Calculated properties

Crystal; Space group; System; measured; Method; Remark; Result
Pt-Ni-Cu-Al compound Pt2Ni3CuAl6; Amm2; Mn replacing Pt (MnPt) (next to 8 Al, 1 Cu, 1 Ni and 4 Pt), 1 out of 4; -; PBEsol; -; "lattice parameter a 2.935 angstrom; cell length b 5.873 angstrom; cell length c 17.47 angstrom; mean distance between the dopant and its 14 nearest neighbours 2.718 angstrom; change in average atomic volume -1.904 %"
Al7GaAs4Sb4; R3m; neutral Ga on the Al site (GaAl) (site 3 of 7), 48-atom simulation cell; -; M05-2X; -; "computed widest band gap in the vicinity of the Fermi level 3.225 eV; computed energy gap between occupied and unoccupied states 3.225 eV"
Mn2CoSi (manganese cobalt silicide); Pmmm; Ni replacing Si (NiSi), 1 out of 8; -; r²SCAN; doubtful; substitution energy E_sub 1.17 eV
ZnHfN2 (zinc hafnium nitride); I-42d; neutral Hf on the Zn site (HfZn), 32-atom simulation cell; -; r2SCAN+rVV10; doubtful: the moment doesn't fit the electron count, so bands are partly filled on this k-mesh; "total magnetization of the cell 1.763 μB; largest single-site spin moment (m_max) 0.129 μB"
CoIr7Ge8; R3; -; -; HSE06; doubtful: it includes the strain energy of another functional's geometry; formation energy -0.25 eV per atom
Ni2C; I4/mcm; -; -; HSE06; doubtful; average volume per atom 8.9 Å³/atom
InSbSTe2; Pm; two-dimensional (2D) nanosheet, 1 monolayer; -; r2SCAN+D3(BJ); -; cleavage energy 0.32 J/m^2
Cr6AlP (chromium aluminum phosphide); Pm-3; Bi replacing P (BiP), 1 out of 4; -; optB88-vdW+U; -; electronic density of states near the Fermi level (within about 0.4 eV) 0.726 states/eV per atom
VSe2 (vanadium selenide); -; two-dimensional (2D) nanosheet; -; PBEsol; doubtful: the moment doesn't fit the electron count, so bands are partly filled on this k-mesh; largest single-site spin moment (m_max) 0.882 μB
TiCu7Au2; C2/m; -; -; MACE-MPA-0 (machine-learned potential); -; "transverse acoustic velocity v_T in polycrystalline form 1.947 km s⁻¹; Debye temperature Θ_D from the average sound velocity 273.0 K"
chalcopyrite MgGeP2; -; Rh replacing Ge (RhGe), 1 out of 8; -; MGGAC; -; "total magnetization of the cell 1.004 μB; largest single-site spin moment (m_max) 0.386 μB"
Na3Ca2BiO6 (sodium calcium bismuth oxide); Fddd; -; volume 13.41 Å³/atom (294 K, diffraction); r²SCAN; -; average volume per atom 13.4 Å³/atom
La-Ir-Cu compound LaIrCu; C2/m; -; -; PBEsol; -; electronic density of states near the Fermi level (within about 0.4 eV) 0.545 states/eV per atom
V-Pd-In compound VPd6In; P4/mmm; Ti replacing vanadium (Ti_V), 1 out of 4; -; r²SCAN; doubtful; "electronic density of states near the Fermi level (within about 0.4 eV) 0.625 states/eV per atom; near-E_F spin polarization 4.24 %; total magnetization of the cell 2.054 μB; largest single-site spin moment (m_max) 1.570 μB"
Fe-Sn-Pb compound Fe2Sn3Pb; Fmm2; -; -; r²SCAN; -; magnetic moment 0.77 μB/atom
CoPt2Ni4; R3m; (11-20) surface, 6.5 Å film; -; BEEF-vdW; doubtful: it includes the strain energy of another functional's geometry; surface formation energy 1.91 J/m^2
Sr2TaNbO6 (strontium tantalum niobium oxide); Fm-3m; -; -; r2SCAN+rVV10; -; electronic density of states near the Fermi level (within about 0.4 eV) 0.252 states/eV per atom
W-Ru-Pt compound W5RuPt4; P4/mmm; -; -; PET-OMAD-S (machine-learned potential); -; average volume per atom 15.0 Å³/atom
Y2PtSi (yttrium platinum silicide); Amm2; neutral vacant Si site (VSi), 24-atom simulation cell; -; r2SCAN+SOC; -; electronic density of states near the Fermi level (within about 0.4 eV) 0.529 states/eV per atom
NbTa2CN2(11-20) slab; P3m1; slab thickness = 5.9 Å; -; PBEsol; -; computed VBM–CBM gap 0.00 eV
Hf-Rh-Co compound Hf3RhCo2; P4/mmm; neutral vacant Co site (VCo), 24-atom cell, μ_i = μ_i(pure element); -; PBEsol; -; ΔE_f 1.30 eV
Sn3Ge2Se10; P-3m1; -; -; r2SCAN+rVV10; -; electronic density of states near the Fermi level (within about 0.4 eV) 0.252 states/eV per atom
B2 AlRh; -; -; -; r²SCAN; -; compression modulus 216 GPa
Cu3PS2Se2; Pmn2_1; I replacing Se (ISe) (site 1 of 2), 1 out of 8; -; PBEsol; -; "total magnetization of the cell 0.931 μB; largest single-site spin moment (m_max) 0.148 μB"